First-principles data

Q: What does r²SCAN give for Ag2CuAl (space group C2/m)?
A: The volume is 15.2 Å³/atom.

Q: What does rVV10 give for NbSe (niobium monoselenide) (space group P-6m2, No. 187)?
A: The volume is 18.8 Å³/atom.

Q: What does GAM give for SrCaSn (space group P-62m, No. 189)?
A: The volume is 38.0 Å³/atom.
As measured, SrCaSn (Pnma) has a volume of 35.12 Å³/atom (diffraction).

Q: What does SevenNet-l3i5+D3(BJ) (machine-learned potential) give for RbNaPtC6N6 (space group P312)?
A: The volume is 19.9 Å³/atom.

Task: estimate the HSE result for Fr2Se3 (space group Cmc21, No. 36).
Answer: volume 42.3 Å³/atom

Q: What does HSE give for Cs2ThIBr5 (space group I4mm, No. 107)?
A: The volume is 44.1 Å³/atom.

Task: estimate the r²SCAN result for Al6P5As (space group C2, No. 5).
Answer: volume 20.9 Å³/atom

Task: estimate the SevenNet-l3i5 (machine-learned potential) result for Ba2CaUO6 (space group P21/c).
Answer: volume 16.9 Å³/atom

Task: estimate the GGA-PBEsol result for MnCoFe6Pt2Ni6 (space group Cm, No. 8).
Answer: volume 11.5 Å³/atom

Q: What does HSE give for Zr4Cr2Ti5Mn (space group Amm2, No. 38)?
A: The volume is 17.3 Å³/atom.

Q: What does HSE give for ordered Mg0.5Zn1.5La (space group P4/mmm, No. 123) (remark: doubtful: it relaxed to a cell whose proportions differ from the given one's by over 8%)?
A: The volume is 24.3 Å³/atom.

Task: estimate the r2SCAN+D3(BJ) result for ZrSnTe4 (space group Cmc21, No. 36).
Answer: volume 31.9 Å³/atom

Q: What does PET-OMat-S (machine-learned potential) give for MnAuAg (space group I4mm, No. 107)?
A: The volume is 16.9 Å³/atom.

Q: What does r²SCAN give for LaIr2In2 (space group I4/mmm, No. 139)?
A: The volume is 22.1 Å³/atom.

Task: estimate the MACE-MPA-0 (machine-learned potential) result for Ba4ZnHgO6 (space group Cc).
Answer: volume 19.6 Å³/atom

Task: estimate the r2SCAN+SOC result for ScW (space group P4/nmm, No. 129).
Answer: volume 19.8 Å³/atom

Task: estimate the MS1 result for vacancy-ordered double perovskite Rb2ZrCl6 (space group Fm-3m).
Answer: volume 31.2 Å³/atom
As measured, it has a volume of 29.29 Å³/atom (diffraction).

Q: What does r²SCAN give for ErFe2B2 (space group I4/mmm) (remark: doubtful)?
A: The volume is 11.3 Å³/atom.
In experiments on ErFe2B2 (I4/mmm), the volume is 11.60 Å³/atom (diffraction).

Q: What does PET-OMat-S (machine-learned potential) give for NbNiGe (space group I4/mmm, No. 139)?
A: The volume is 14.6 Å³/atom.

Task: estimate the HSE result for Mn5Os (space group P1, No. 1) (remark: doubtful: it relaxed to a cell whose proportions differ from the given one's by over 8%).
Answer: volume 10.9 Å³/atom

Q: What does r²SCAN give for CoCu3Sn6 (space group P21/c, No. 14)?
A: The volume is 19.9 Å³/atom.

Task: estimate the GGA-PBEsol result for Sr3PdSn3Bi2 (space group P-62m, No. 189).
Answer: volume 29.1 Å³/atom

Task: estimate the GGA-PBEsol result for Y2VAsO8 (space group I-4, No. 82).
Answer: volume 11.6 Å³/atom

Q: What does GGA-PBEsol give for Cu4MnTe4 (space group I-42m, No. 121)?
A: The volume is 22.4 Å³/atom.